First-principles data

1. VF5 (vanadium pentafluoride) (#9): HSE06+D3(BJ) calculated band gap 5.3 eV
2. InHfSb (P4/nmm): HSE06 calculated band gap 0.0 eV
3. Ti4ZrN4 (#87), -1.5% equibiaxial strain in (001): HSE06 calculated band gap 0.0 eV
4. GaAl2N3 (#71), -2.4% strain along [010], no Poisson relaxation: AM05 calculated band gap 2.9 eV [observed: GaAl2N3 (alloy, P63mc): band gap = 4.87 eV (film, optical transmittance and reflectance)]
5. CsK3AuCl3 (Pm-3m), -1.5% biaxial strain in the (111) plane: r2SCAN calculated band gap 4.1 eV
6. Al2Ni3In (#166): r2SCAN+rVV10 calculated band gap 0.0 eV
7. rocksalt magnesium oxide, [001]–[110] shear strain: +1.5%: HSE06 calculated band gap 6.5 eV [observed: unstrained MgO (NaCl type, Fm-3m): band gap = 8.0 eV]
8. Cu2Ni2AsP (#99): LDA calculated band gap 0.0 eV
9. ScAu4In (Cmmm), on the lattice of YAu4In: r2SCAN+SOC calculated band gap 0.0 eV
10. zincblende zinc sulfide (#216), +0.8% equibiaxial strain in (110): vdW-DF3-opt1 calculated band gap 1.9 eV [observed: unstrained ZnS (zincblende, F-43m): band gap = 3.54 eV (300 K, direct)]
11. Ba4PI4Br (#12), -1.6% equibiaxial strain in (100): HSE06 calculated band gap 2.3 eV
12. NiAg5 (#65), -0.75% equibiaxial strain in (001): PBEsol calculated band gap 0.0 eV
13. La2S2Te (#71): r2SCAN0 calculated band gap 3.7 eV
14. Zr3AlC2 MAX phase (P63/mmc): HISS calculated band gap 0.0 eV
15. RbKS5 (#8), at the lattice parameters of RbKSe5: HSE06 calculated band gap 2.3 eV
16. HfTiW6 (#65): SOGGA calculated band gap 0.0 eV
17. Cs2SeCl4Br2 (#139), +1.5% equibiaxial strain in (001): DSH calculated band gap 3.9 eV
18. L10 manganese aluminum, -1.6% equibiaxial strain in (110): HSE06 calculated band gap 0.0 eV
19. Ga2AlTe3 (C2/m), +2.4% uniaxial strain along [010], other dimensions held: r2SCAN+D3(BJ)+SOC calculated band gap 1.4 eV
20. Rb2TeCl4I2 (#87), at the lattice parameters of Cs2TeCl4I2: HSE06 calculated band gap 2.6 eV
21. CdGaAlSSe3 (#1), (001)-plane biaxial strain: +2%, cell clamped out of plane: HSE12 calculated band gap 3.1 eV
22. K4H2ClBr (#10): Hartree-Fock calculated band gap 11.1 eV
23. Cr3MnAl2 (#99), at the lattice parameters of Cr3MnGa2: r2SCAN calculated band gap 0.0 eV
24. Li2SiSeS2 (#9): LDA calculated band gap 3.1 eV
25. Li2PdO2 (#71): B3PW91 calculated band gap 3.4 eV
26. 2H-silicon carbide (#186): LDA calculated band gap 2.2 eV [observed: band gap = 3.2 eV (2H)]
27. Cs2CaH2F2 (#139), at p = 2 GPa: BEEF-vdW calculated band gap 3.7 eV
28. Gd3As2Bi (P-3m1): PBEsol+U+SOC calculated band gap 0.0 eV
29. zincblende beryllium selenide (#216), (110)-plane biaxial strain: +1.6%, cell clamped out of plane: DD-RSH-CAM calculated band gap 3.9 eV [observed: unstrained BeSe (F-43m): band gap = 4.0 eV]
30. TaW7 (#123): HSE06 calculated band gap 0.0 eV
31. Cd6SeSTe4 (#5): HSE06 calculated band gap 0.7 eV
32. yellow mercuric iodide (#36): r2SCAN+rVV10 calculated band gap 2.6 eV [observed: band gap = 2.39 eV (β)]